Calculated properties

| compound | symmetry | system | functional | result | experiment |
|---|---|---|---|---|---|
| La₄BiO₄I | Cmmm | - | DFT (r2SCAN) | formation energy per atom -3.10 eV/atom | - |
| Nb₃SiO₆F₆ | Im3̄m | (110) facet | DFT (r2SCAN) | surface energy σ 0.68 J m⁻² | - |
| HgCd₂ZnSb₄ | Pc | - | r²SCAN's bands fitted to HSE06's (with spin-orbit coupling) | HSE06+SOC band gap of the bands used 0.35 eV | - |
| SO2Cl2 | Fdd2 | (331) surface | r²SCAN+rVV10 | surface energy σ 0.13 J m⁻² | - |
| rhombohedral AgBiSe₂ | - | - | HSE06 with spin-orbit coupling where it matters, over all directions | electron band mass 0.26 m_e | - |
| Cs₂Pd | Fm3̄m | - | DFT-PBEsol | bulk modulus K 10 GPa | - |
| Li₂BeSiS₄ | P4̄2c | - | DFT (r2SCAN) | bulk modulus K 57 GPa | - |
| Zr₃Sn | Pm3̄m | - | anisotropic Eliashberg theory in r²SCAN | superconducting transition temperature from anisotropic Eliashberg theory with the r2SCAN functional 7.4 K | Zr3Sn (A15, Pm-3n): superconducting temperature 0.9 K |
| Rb₄Cu₆O₅ | P6̄2c | - | r²SCAN+U | rigidity modulus 10 GPa; Young's modulus E 27 GPa | - |
| LiAgAl₂Se₄ | I4̄ | (100) facet | r²SCAN+rVV10 | surface energy σ 0.74 J m⁻² | - |
| BaAg₂GeS₄ | I4̄2m | - | DFT (r2SCAN) | formation energy per atom -0.93 eV/atom | - |
| KSrLa₃Te₁₀ | I4mm | (110) facet | r²SCAN+rVV10 | surface energy σ 0.53 J m⁻² | - |
| Na₂N | I4/mmm | - | r²SCAN+rVV10, harmonic | lowest zone-center optical phonon frequency from r2SCAN (imaginary modes shown as negative) 35 cm⁻¹; highest q = 0 phonon frequency from the analytic part of the r2SCAN dynamical matrix 1751 cm⁻¹; lowest phonon frequency at cell-doubling wave vectors from r2SCAN (negative values denote imaginary modes) -42 cm⁻¹; r2SCAN+vdW most imaginary phonon frequency (negative, or 0 if there are no imaginary modes) -42 cm⁻¹; upper limit of the r2SCAN phonon spectrum 1752 cm⁻¹ | - |
| BiAl₂Te₄ | P4/nnc | - | DFT (r2SCAN) | high-frequency relative permittivity 8.73; lowest optical phonon frequency ω_opt(Γ) 26 cm⁻¹; max. Gamma-point phonon frequency (incl. LO/TO splitting) 368 cm⁻¹; lowest polar phonon frequency 37 cm⁻¹; static birefringence 1.44 | - |
| Li₂NiPt₃ | P6̄2m | - | DFT (r2SCAN) | magnetization M 0.19 μB/atom | - |
| ZnGa₂SnP₄ | I4̄2m | temperature: 300, grain: 20 | DFT (r2SCAN) | maximum directional lattice thermal conductivity at 300 K from the Boltzmann transport equation with r2SCAN 50.92 W/(m K); isotopically pure average lattice thermal conductivity at 300 K (r2SCAN, BTE) 57.26 W/(m K); fractional four-phonon contribution to the inverse lifetime of heat-carrying phonons at 300 K from Boltzmann transport theory at the r2SCAN level 13.0 %; phonon mean free path at 50% cumulative lattice thermal conductivity at 300 K (BTE, r2SCAN) 537.5 nm; κ_ph,a (300 K, r2SCAN BTE) 50.92 W/(m K); b-axis κ_l at T = 300 K obtained by solving the BTE with the r²SCAN functional 50.92 W/(m K) | - |
| PdH | R3m | - | DFT (r2SCAN) | mean atomic volume 9.2 Å³ per atom | PdH (Fm-3m): volume 8.52 Å³/atom (diffraction) |
| AlSi₂ON₃ | P6₃/m | temperature: 300, grain: 20 | Boltzmann equation in r²SCAN | r2SCAN BTE lattice thermal conductivity at 300 K, averaged over x, y and z 64.60 W/(m K); κ_lat along the lowest-conductivity axis (T = 300 K, BTE, r²SCAN) 24.59 W/(m K); ratio of maximum to minimum directional lattice thermal conductivity at 300 K from the Boltzmann transport equation with the r2SCAN functional 5.88; average frequency-normalised phonon linewidth at 300 K (Boltzmann transport, r2SCAN) 0.30 %; off-diagonal share of the lattice thermal conductivity at 300 K from r2SCAN Boltzmann transport 3.12 %; average lattice thermal conductivity at 300 K for a grain size of 20 nm (r2SCAN) 15.0 W/(m K) | - |
| Ga₂Al₇As₉ | P6₃cm | carriers: electrons | HSE06 with spin-orbit coupling where it matters, at 300 K | electron density-of-states effective mass (HSE06) 1.15 m_e | - |
| Co₃Sn₃Ge₃IrTe₆ | R3̄ | - | DFT (r2SCAN) | magnetization M 0.00 μB/atom | - |
| AlN | Pnnm | - | DFT (r2SCAN) | calculated bandgap energy 4.71 eV | AlN (phase not stated): band gap 5.9 eV (298 K, listed as indirect) |
| NaCl-type YS | - | spin-orbit: if heavy | anisotropic Eliashberg theory in r²SCAN | r2SCAN superconducting critical temperature from the anisotropic Eliashberg equations with any spin–orbit coupling (SOC) correction applied 4.9 K | - |
| MgTi₂N₃ | Fddd | - | Meep, on r²SCAN | wire-grid polarizer extinction ratio at 248 nm 43.7 dB; optical transmission through the wire-grid polarizer (WGP) at 248 nm 40 % | - |
| CsRb₃Ir₄Ta₄O₂₄ | P312 | - | DFT (r2SCAN) | bulk modulus K 53 GPa | - |